Computed values

formula & space group & system & experiment & theory & result \\
\hline
sodium lanthanum zirconium oxide NaLaZr2O6 & #44 & - & - & r2SCAN meta-GGA & crystallographic density Dx 5.408 g/cc; mean nearest-neighbour distance 2.149 Å; a-axis length 5.808 Å; b lattice parameter 8.096 Å; unit-cell edge length c 5.752 Å; shortest interatomic distance involving Zr 2.080 Å \\
Fe5Co4Pd & P4/m & -2.4% uniaxial strain along [110] & - & PET-OMat-S (machine-learned potential) & E_strained − E_unstrained 1.488 meV per atom; uniaxial normal stress (compression negative) -1.647 GPa \\
Sb2Se2Te & #166 & - & Sb2Se2Te (R3m): volume = 28.79 Å³/atom (diffraction) & MACE-MPA-0+D3(BJ) (machine-learned potential) & average volume per atom 28 Å^3/atom \\
Ba2AsSbS6 & #225 & - & - & PET-OMat-S (machine-learned potential) & lowest Γ-point phonon frequency excluding acoustic modes (imaginary reported as negative) -148.5 cm^-1 \\
aluminum bismuth arsenide Al2BiAs & #115 & - & - & SevenNet-l3i5 (machine-learned potential) & compression modulus 46 GPa \\
WSSe & #8 & - & - & PBE+D3(BJ) & hole effective mass (harmonic mean over directions) 0.747 m₀ \\
Ga2B3N3P2 & Cm & - & - & r2SCAN meta-GGA & crystallographic density Dx 4.435 g/cc; mean nearest-neighbour distance 1.725 Å; a-axis length 9.870 Å; b lattice parameter 3.102 Å; unit-cell edge length c 7.556 Å; β angle of the conventional unit cell 116.8 degrees \\
ordered Hf0.5Zr0.5O2 & #7 & at 7.5 GPa & - & DFT (PBEsol) & electron effective mass m* 1.46 m₀ \\